Simulation summary

According to hybrid DFT (HSE06), HgCN2 (P21/c) (+1.5% biaxial strain in the (010) plane) has a calculated smallest valence-to-conduction band gap at the same k-point of 3.507 eV.

According to HISS, Hf₂Ge (I4/mcm) has an electronic DOS in a window of about ±0.2 eV centered on the Fermi energy of 0.318 states/eV per atom.

According to hybrid DFT (HSE06), Ti₃Ag (P4/mmm) has a formation energy per atom of 0.01 eV atom⁻¹.

At the DFT (r2SCAN) level, ordered CsMgAuSe₁.₅S₀.₅ (Cm) shows a formation energy per atom of -1.17 eV atom⁻¹.

According to SG4, ordered Sn₀.₅Ge₀.₅O₂ (I4̄m2) (-2.4% (001) biaxial strain) has a calculated electronic band gap of 1.37 eV.

According to LAK, ordered Sn₀.₁₂₅Si₀.₃₇₅Ge₀.₅ (R3m) (remark: doubtful: it includes the strain energy of another functional's geometry) has a formation energy per atom of 0.11 eV atom⁻¹.

At the hybrid DFT (HSE06) level, IrCu (Pm3̄m) shows an electronic DOS in a window of about ±0.2 eV centered on the Fermi energy of 1.472 states/eV per atom and a ⟨vF⟩ of 3.850 10⁵ m/s.

According to WC, Sr₂Ir₂GaSi (P4mm) has an electronic DOS in a window of about ±0.2 eV centered on the Fermi energy of 0.515 states/eV per atom.

According to DFT (r2SCAN), LaLuAg₂Cu₂Zn₆ (Imm2) (-1.6% (010) biaxial strain) (remark: without LO-TO splitting) has a highest optical phonon frequency at Γ of 250 cm-1.

According to PET-OMAD-S (machine-learned potential), Ga4N2PAs (I-42m) has a V/N of 15.9 Å^3/atom.

According to hybrid DFT (HSE06), ordered Hf₀.₅Ti₀.₅O₂ (P2₁/m) (remark: doubtful: it includes the strain energy of another functional's geometry) has a formation energy per atom of -3.42 eV atom⁻¹. When HfTiO4 (orthorhombic alpha-PbO2 type, disordered, Pbcn) is measured, the formation enthalpy is -2034 kJ/mol (powder, 298 K, oxide-melt solution calorimetry with tabulated oxide enthalpies).

According to DFT (r2SCAN), W₂IrRu (I4/mmm) has a ρ of 18.54 g/cm^3, a mean nearest-neighbor separation of 2.749 Å, an a of 3.919 Å, a cell length c of 7.712 Å and an average Ru-site bond length (12 nearest neighbors) of 2.756 Å.

According to hybrid DFT (HSE06), ordered BeSn₀.₅Ge₀.₅PAs (C2) has a calculated smallest valence-to-conduction band gap at the same k-point of 1.605 eV.

According to DFT (r2SCAN), rutile hafnium dioxide (P4₂/mnm) (+2% (001) biaxial strain) has an a of 4.913 Å, a cell length c of 3.169 Å, a ρ of 9.140 g/cm^3, a mean nearest-neighbor separation of 2.085 Å, a min. O–1NN distance of 2.085 Å and a d_max from O to its first coordination shell of 2.118 Å. In experiments on unstrained HfO2 (phase not stated), the density is 10.1 g/cm³.

At the PET-OMAD-S (machine-learned potential) level, TiMo₃N₄ (P6̄m2) shows a second-order elastic constant C44 of 213.7 GPa, a Voigt-Reuss-Hill Poisson ratio ν_VRH of 0.235, a polycrystalline P-wave velocity of 8.383 km/s, an isotropic aggregate VS of 4.934 km/s and an elastic-constant Debye temperature TD of 763.3 K.

According to DFT (r2SCAN), Hf₆NiGe₂ (P6̄2m) has a V/N of 18.9 Å^3/atom.